First-principles data

TaWCrAsP2 (Cm) by DFT-LDA => density of states within about 0.4 eV of the Fermi level 0.582 states/eV per atom
PtPd3Ni2Si3 (Amm2), uniaxial [100] strain of +1% by DFT (PBEsol) => lattice constant a 3.556 Å, lattice constant b 10.52 Å, lattice constant c 6.255 Å, density 10.16 g/cm³, mean distance to the nearest neighbour 2.355 Å, shortest distance from Ni to its first shell of neighbours 2.295 Å
ScAl2N3 (P63mc) by DFT (PBE) => volume 11.9 Å³ per atom
InAl2GaO6 (R3), +3% biaxial strain in the (0001) plane, other dimensions held by BLYP+D3(BJ) (remark: doubtful) => hole mass (harmonic mean over directions) 1.982 m_e
TiSn3O8 (Immm) by SevenNet-l3i5+D3(BJ) (machine-learned potential) => formation energy -2.06 eV per atom
GaInAsSb (P3m1) by r2SCAN meta-GGA (remark: doubtful: it includes the strain energy of another functional's geometry) => formation energy -0.31 eV per atom
K2PtC2 (P-3m1) by HSE06 hybrid DFT => calculated smallest direct gap 1.650 eV
SrCaO2 (R-3m), uniaxial [0001] strain of -1.2% by DFT-LDA => volume 14.6 Å³ per atom
ZrTiSi2 (Pmmm), at 8 GPa by DFT-LDA (remark: doubtful: the k-mesh, or the interpolation on it, may be too coarse) => density of states within about 0.2 eV of the Fermi level 0.484 states/eV per atom, mean Fermi velocity 5.135 10⁵ m/s
MgCdTe2 (P4/mmm) by DFT (PBE) => lowest optical phonon at the zone centre (negative if imaginary) 31.09 cm⁻¹
TiMo3N4 (P-6m2), +3% equibiaxial strain in (11-20) by PET-MAD-S 1.6 (machine-learned potential) => energy relative to the unstrained cell 29.92 meV/atom, mean in-plane stress, positive in tension 15.90 GPa
Ge4Te3Se (R3m) by DFT (PBEsol) => volume 25.4 Å³ per atom
NaBiTi2O6 (P4/mmm) by r2SCAN meta-GGA (remark: doubtful) => electron effective mass 0.73 electron masses
CdHg5Te6 (P31m) by DFT (PBEsol) => lowest optical phonon at the zone centre (negative if imaginary) 18.01 cm⁻¹
Cs2CdF2Cl2 (P4/mmm) by PET-MAD-S 1.6+D3(BJ) (machine-learned potential) => bulk modulus 25 GPa
half-Heusler VFeSb by MACE-MPA-0+D3(BJ) (machine-learned potential) => volume 15.7 Å³ per atom
GaAl3As4 (Cm) by DFT-LDA (remark: without LO-TO splitting) => highest zone-center phonon 380 cm⁻¹
HfZrSiGe (Pmma) by r2SCAN meta-GGA => formation energy -0.53 eV per atom
KNaMn4O8 (Pmmn) by r2SCAN meta-GGA => magnetic moment 1.00 μB per atom
NaLi2CuS2 (P-6m2) by DFT (PBE) (remark: doubtful) => hole mass (harmonic mean over directions) 0.588 m_e
monoclinic KO3Cl (P21/m) by DFT (PBEsol) (remark: without LO-TO splitting) => highest zone-center phonon 936 cm⁻¹; vs measured: highest zone-centre phonon = 982 cm⁻¹ (Raman)
GeSc2Se2Te2 (Imm2) by r2SCAN meta-GGA => hole mass (harmonic mean over directions) 0.536 m_e
Al4PN3 (P-43m) by optB86b-vdW => shear modulus (Hill average) 84.82 GPa, Young's modulus (Hill average) 214.8 GPa, elastic constant C11 224.1 GPa, elastic constant C12 117.8 GPa, elastic constant C44 116.0 GPa, Poisson's ratio (Hill average) 0.266
GeSi2O6 (C2), +2% biaxial strain in the (001) plane by rigid-ion Morse (force field) => volume 14.3 Å³ per atom
Pb2SnTiO6 (Pmm2) by DFT (PBEsol) => density 8.553 g/cm³, mean distance to the nearest neighbour 2.046 Å, lattice constant a 3.995 Å, lattice constant b 7.927 Å, lattice constant c 4.150 Å, mean distance from the Pb site to its 12 nearest neighbours 2.878 Å
Mn2PtNi5 (Pmmm) by SCAN => density of states within about 0.2 eV of the Fermi level 0.500 states/eV per atom, spin polarisation near the Fermi level -3.93 %, largest spin moment on one atom 3.634 μB
Ba2SrTi3O9 (Amm2), -1.5% biaxial strain in the (001) plane, other dimensions held by DFT (PBEsol) (remark: doubtful) => hole mass (harmonic mean over directions) 1.147 m_e
GeSb2S4 (R-3m) by r2SCAN+rVV10 => density 4.653 g/cm³, mean distance to the nearest neighbour 2.521 Å, lattice constant a 3.449 Å, lattice constant c 46.18 Å, shortest distance from Ge to another atom 2.420 Å
Sn2SiGeO8 (Pmmm), uniaxial [100] strain of +1% by r2SCAN meta-GGA => lattice constant a 3.032 Å, lattice constant b 6.377 Å, lattice constant c 6.498 Å, density 6.162 g/cm³, mean distance to the nearest neighbour 1.904 Å, shortest distance from Sn to its first shell of neighbours 1.965 Å
AgCuO (Cmme), uniaxial [001] strain of +2% by HSE06 hybrid DFT (remark: doubtful: the step to a band edge, which was taken from another method's bands, may not hold here) => calculated smallest direct gap 1.582 eV
rutile VO2 (P42/mnm) by r2SCAN+rVV10 => calculated band gap 0.00 eV; vs measured: VO2 (monoclinic, P21/c): band gap = 0.7 eV (low-temperature semiconducting phase)
cobalt rhodite (CoRh2O4) (Fd-3m), biaxially strained by +2% in the (001) plane, cell otherwise fixed by r2SCAN meta-GGA => largest spin moment on one atom 2.581 μB, mean in-plane stress, positive in tension 8.029 GPa; vs measured: CoRh2O4 (Fd-3m): ordered moment = 3.11 μB (for Co, at 4 K, by neutron diffraction, on a powder)